WMo3S6Se2 [P3m1] by PET-OMat-S+D3(BJ) (machine-learned potential) => atomic volume 18.0 Å3/atom
CsLuTi2O6 [Amm2], at 4.5 gigapascals by DFT (r2SCAN) => conduction-band effective mass 1.56 mₑ
zinc-blende GaP by DFT-PBEsol => atomic volume 20.1 Å3/atom [lab value: volume = 20.24 Å³/atom (diffraction)]
ScAlN2 [C2/m] by DFT-PBE => shortest N–neighbor distance in the first coordination shell 2.057 Å, first-shell N bond distance (max.) 2.282 Å